{"compound": "ThB6", "space_group": "Pm-3m", "system": "+0.8% biaxial strain in the (001) plane", "method": "optB86b-vdW", "density of states within about 0.2 eV of the Fermi level [states/eV per atom]": 0.235}
{"compound": "Al2CoNi", "space_group": "P4/mmm, No. 123", "system": "+3% biaxial (001) strain at constant perpendicular cell length", "method": "LDA", "density of states within about 0.2 eV of the Fermi level [states/eV per atom]": 0.655, "mean Fermi velocity [10⁵ m/s]": 3.518, "spin polarisation near the Fermi level [%]": 5.46, "largest spin moment on one atom [μB]": 0.244}
{"compound": "NbS2Se2Sn", "space_group": "P3m1, No. 156", "method": "r2SCAN+rVV10", "density of states within about 0.2 eV of the Fermi level [states/eV per atom]": 0.542}
{"compound": "Ta2WMoP4", "space_group": "Pmm2", "system": "+0.5% uniaxial strain along [100]", "method": "r2SCAN", "density of states within about 0.2 eV of the Fermi level [states/eV per atom]": 0.431, "energy relative to the unstrained cell [meV/atom]": 0.282, "uniaxial stress, positive in tension [GPa]": 1.213}
{"compound": "Zr2InC MAX phase", "space_group": "P63/mmc", "method": "revTPSS", "density of states within about 0.2 eV of the Fermi level [states/eV per atom]": 0.279}
{"compound": "C2Co3Fe3Zn2", "space_group": "P4mm, No. 99", "method": "PBE", "density of states within about 0.2 eV of the Fermi level [states/eV per atom]": 0.704, "spin polarisation near the Fermi level [%]": -70.19, "largest spin moment on one atom [μB]": 1.365}
{"compound": "perovskite europium(II) titanate", "space_group": "Pm-3m, No. 221", "system": "under biaxial strain of +1% in the (001) plane", "method": "PBEsol", "remark": "doubtful", "density of states within about 0.2 eV of the Fermi level [states/eV per atom]": 0.762, "spin polarisation near the Fermi level [%]": 74.01}
{"compound": "rock-salt NbC", "space_group": "Fm-3m", "method": "PBE", "density of states within about 0.2 eV of the Fermi level [states/eV per atom]": 0.371, "mean Fermi velocity [10⁵ m/s]": 7.994, "Young's modulus (Hill average) [GPa]": 507.4, "elastic constant C12 [GPa]": 120.2, "elastic constant C44 [GPa]": 173.4, "measured": "Young's modulus 488 GPa (room-temperature experiment of Brown et al. 1966), C12 200 GPa (rock salt, single crystal), C44 150 GPa (rock salt, single crystal)"}
{"compound": "CoFe3Ni2", "space_group": "P4/mmm, No. 123", "method": "PBE", "density of states within about 0.2 eV of the Fermi level [states/eV per atom]": 0.858, "spin polarisation near the Fermi level [%]": -56.68, "largest spin moment on one atom [μB]": 2.668}
{"compound": "BrHg2Sb", "space_group": "R3m, No. 160", "method": "LDA", "density of states within about 0.2 eV of the Fermi level [states/eV per atom]": 0.176, "mean Fermi velocity [10⁵ m/s]": 4.093}
{"compound": "PtSe4Ti", "space_group": "P2/m, No. 10", "system": "lattice parameters set to NbPtSe4 values", "method": "rVV10", "remark": "doubtful", "density of states within about 0.2 eV of the Fermi level [states/eV per atom]": 0.271}
{"compound": "C3Ge2Si4Ta", "space_group": "P3m1, No. 156", "system": "pressure: 0.5 GPa", "method": "rVV10", "density of states within about 0.2 eV of the Fermi level [states/eV per atom]": 0.294}